Simulation summary

| Formula | Symmetry | System | expt. | Method | Remark | Result |
|---|---|---|---|---|---|---|
| lithium potassium molybdate | Cm | - | - | DFT-PBE | - | mean atomic volume 17.5 Å³/atom |
| cubic perovskite SrNbO3 | Pm-3m | -0.5% uniaxial strain along [110] | unstrained SrNbO3 (Pnma): volume 13.07 Å³/atom (diffraction) | DFT-PBE | - | mean atomic volume 13.4 Å³/atom |
| CdGe2O6Zn | R3 | cell parameters taken from CdZnSn2O6 | - | PW91 | - | calculated band gap 0.86 eV |
| double perovskite strontium copper tellurate | - | (001) biaxial strain, ε = +2.4% | - | MACE-MPA-0 (machine-learned potential) | - | elastic strain energy 3.734 meV atom⁻¹; ⟨σ∥⟩ (tension positive) 1.312 GPa |
| cubic Laves phase Co2Nb | - | - | - | RPBE | - | electronic density of states near the Fermi level (within about 0.2 eV) 1.648 states/eV per atom |
| InGa2Al2As5 | I-4m2 | +2% biaxial strain in the (001) plane | - | revPBE | - | mean atomic volume 26.3 Å³/atom |
| CuILi2S3Te | Cm | (010) biaxial strain, ε = +2% | - | DFT-PBE | - | length of lattice vector a 8.961 angstrom; b-axis length 7.553 angstrom; crystal density 3.557 g cm⁻³; average nearest-neighbor distance 2.429 angstrom; d_min(Li–first shell) 2.538 angstrom |
| AlGaInO6Sc | Cm | +2.4% equibiaxial strain in (001), other strain components zero | - | DFT-r2SCAN | - | effective mass of electrons 0.35 mₑ |
| GeTeO4 | Cmmm | at 15 GPa | - | MS2 | doubtful: the gap is so narrow that the bands may be inverted | effective mass of electrons 0.77 mₑ |
| vacancy-ordered double perovskite cesium hexachlorostannate | Fm-3m | - | volume 30.77 Å³/atom (diffraction) | DFT (LDA) | - | mean atomic volume 28.0 Å³/atom |
| hcp Ag | P63/mmc | - | - | revPBE | without LO-TO splitting | highest phonon wavenumber at q = 0 (without LO–TO splitting) 168 cm^-1 |
| Mo5N6W | C2/m | - | - | PET-OMAD-S (machine-learned potential) | without LO-TO splitting | highest phonon wavenumber at q = 0 (without LO–TO splitting) 629 cm^-1 |